Computed values

Within r²SCAN, FeGeK<sub>2</sub>Te<sub>4</sub> (I-42m, no. 121) (-0.5% uniaxial strain along [001]) (remark: without LO-TO splitting) is found to have an ω<sub>max</sub>(Γ) of 252 cm-1.
Within PBEsol, Ag<sub>2</sub>BaS<sub>4</sub>Sn (I222, no. 23) (-2.4% uniaxial strain along [010]) (remark: without LO-TO splitting) is found to have an ω<sub>max</sub>(Γ) of 344 cm-1.
PtIn2 (Fm-3m) was studied in LDA (remark: without LO-TO splitting), where its ω<sub>max</sub>(Γ) equals 145 cm-1.
Within r²SCAN, RhPt5 (Cmmm) (-3% biaxial strain in the (010) plane) (remark: without LO-TO splitting) is found to have an ω<sub>max</sub>(Γ) of 215 cm-1.
Within PBEsol, CMoSiW (Pmm2, no. 25) (remark: without LO-TO splitting) is found to have an ω<sub>max</sub>(Γ) of 565 cm-1.
When unstrained FeSi (cubic, P213) is measured, the highest zone-centre phonon is 466 cm⁻¹ (single crystal, 20 K, infrared reflectivity with Kramers-Kronig analysis). Within LDA, B2 iron monosilicide (+3% biaxial strain in the (001) plane) (remark: without LO-TO splitting) is found to have an ω<sub>max</sub>(Γ) of 297 cm-1.
ScGeIO6 (P312) was studied in HISS (remark: without LO-TO splitting), where its ω<sub>max</sub>(Γ) equals 748 cm-1.
Sn3Ge5 (P-4m2) was studied in PET-MAD-S 1.6 (machine-learned potential) (remark: without LO-TO splitting), where its ω<sub>max</sub>(Γ) equals 252 cm-1.
magnesium gallium selenide (R-3m, no. 166) was studied in HSE06+D3 (remark: without LO-TO splitting), where its ω<sub>max</sub>(Γ) equals 334 cm-1.
When unstrained CuInO2 (3-layer polytype, R-3m) is measured, the highest zone-centre phonon is 678 cm⁻¹ (powder, Raman). Within MACE-MPA-0 (machine-learned potential), delafossite copper indium oxide (-1.5% uniaxial strain along [11-20]) (remark: without LO-TO splitting) is found to have an ω<sub>max</sub>(Γ) of 582 cm-1.
Hf2Nb2Al3 (P6/mmm) was studied in PBEsol (remark: without LO-TO splitting), where its ω<sub>max</sub>(Γ) equals 470 cm-1.
Within rVV10, Mg<sub>2</sub>P<sub>4</sub>PbSi (I-4, no. 82) (remark: without LO-TO splitting) is found to have an ω<sub>max</sub>(Γ) of 435 cm-1.